First-principles data

HSE06 hybrid DFT predicts that BiVO4 [Pbcn] has a calculated band gap E$_g$ of 3.66 eV.
r2SCAN+U with independent particles and r2SCAN+U's gap, at long wavelengths predicts that Mg8V5O16 [P1] has a long-wavelength birefringence in the independent-particle approximation of 0.452 and a long-wavelength refractive index (IPA) of 2.21.
r2SCAN meta-GGA predicts that Mo$_3$Cs$_2$O$_{10}$ [C2/c, monoclinic] has a shear modulus G of 8 GPa and a Young's modulus (Y) of 22 GPa.
Measurements on HgF (I4/mmm) find a volume of 18.25 Å³/atom (diffraction). r2SCAN+D4 predicts that HgF [I4/mmm] has a volume of 18.2 Å³ per atom.